Stillinger-Weber (force field) run on Hg4Cd3Se2Te5 in #160 finished: cell volume per atom = 32 Å³/atom
HSEsol run on BaIrSnO6 in #149 (remark: not the ground state) finished: cell volume per atom = 15 Å³/atom
r2SCAN+SOC run on HfCu3Se4 in #215 finished: cell volume per atom = 23 Å³/atom
LDA run on PtN2O2 in R-3m, +4.5% biaxial strain in the (0001) plane (remark: doubtful: it relaxed to a cell whose proportions differ from the given one's by over 8%) finished: cell volume per atom = 13 Å³/atom
HSE06 run on SiC in #156 finished: cell volume per atom = 10 Å³/atom; vs observed: SiC (27-layer polytype, R3m): volume = 10.34 Å³/atom (diffraction)
PBEsol run on BaCdPb in P63/mmc finished: cell volume per atom = 34 Å³/atom
r2SCANh+SOC run on Bi2Se3 in P21/m finished: cell volume per atom = 32 Å³/atom; vs observed: Bi2Se3 (R-3m): volume = 28.38 Å³/atom (diffraction)
r²SCAN run on anticotunnite Li2S, biaxial ε∥ = -1%, (100) plane finished: cell volume per atom = 14 Å³/atom; vs observed: unstrained Li2S (Fm-3m): volume = 15.62 Å³/atom (diffraction)
LAK run on Heusler NbCo2Al in Fm-3m finished: cell volume per atom = 14 Å³/atom
PBEsol run on NaBa2AgBr6 in #146 finished: cell volume per atom = 33 Å³/atom
r²SCAN run on Sr2Ca2SbBiO in I4mm, +2% uniaxial strain along [001] finished: cell volume per atom = 29 Å³/atom
r2SCAN+SOC run on InTlBi2 in #122 finished: cell volume per atom = 40 Å³/atom
PET-OMat-S (machine-learned potential) run on Ca2CoPt3 in #166 (remark: not the ground state) finished: cell volume per atom = 18 Å³/atom
r2SCAN+SOC run on AcSBr in #129, -1.2% [001] uniaxial strain finished: cell volume per atom = 32 Å³/atom
PBEsol run on K6O2S in P-31m finished: cell volume per atom = 30 Å³/atom
PBEsol run on ordered AlP0.8As0.2 in #82, pressurized to 1 GPa finished: cell volume per atom = 21 Å³/atom
HSEsol+SOC run on Zn2Pb2Bi3As in #5 finished: cell volume per atom = 33 Å³/atom
r2SCAN+rVV10 run on VMn2Si in Fm-3m, at 7.5 GPa finished: cell volume per atom = 11 Å³/atom
HSE06 run on PtPd2Li in P4/mmm finished: cell volume per atom = 14 Å³/atom
MACE-MPA-0 (machine-learned potential) run on ordered Mg0.5Hg0.5Se0.75Te0.25 in #160, biaxial ε∥ = +1%, (11-20) plane finished: cell volume per atom = 31 Å³/atom
PBEsol run on TaPd2 in #71 finished: cell volume per atom = 15 Å³/atom; vs observed: volume = 15.36 Å³/atom (diffraction)
MS-PBEl run on AlB2-type YB2 finished: cell volume per atom = 12 Å³/atom; vs observed: volume = 11.98 Å³/atom (diffraction)
PBEsol run on ScPt5P in #123 finished: cell volume per atom = 15 Å³/atom
PBEsol run on HgZn3Se2Te2 in Pm finished: cell volume per atom = 27 Å³/atom
HSE06 run on ZrTe in P4/nmm finished: cell volume per atom = 25 Å³/atom; vs observed: ZrTe (P-6m2): volume = 23.63 Å³/atom (diffraction)
PBEsol run on ordered Cd0.75Zn0.25Se0.75Te0.25 in #6, biaxial ε∥ = -2.4%, (010) plane finished: cell volume per atom = 27 Å³/atom
r²SCAN run on WPt2Cu in Pmmm finished: cell volume per atom = 14 Å³/atom
HSE06 run on Al5N3O3 in #25 finished: cell volume per atom = 11 Å³/atom
HSE06 run on NbRhPtPd in #119 finished: cell volume per atom = 15 Å³/atom
r²SCAN run on LaTi2PdRh in #107 finished: cell volume per atom = 20 Å³/atom
r²SCAN run on ordered Ag2ZnIn0.5Ga0.5 in #65, +1.5% [001] uniaxial strain finished: cell volume per atom = 17 Å³/atom
PET-OMat-S (machine-learned potential) run on ordered Ga0.6Al0.4Sb in #44 finished: cell volume per atom = 30 Å³/atom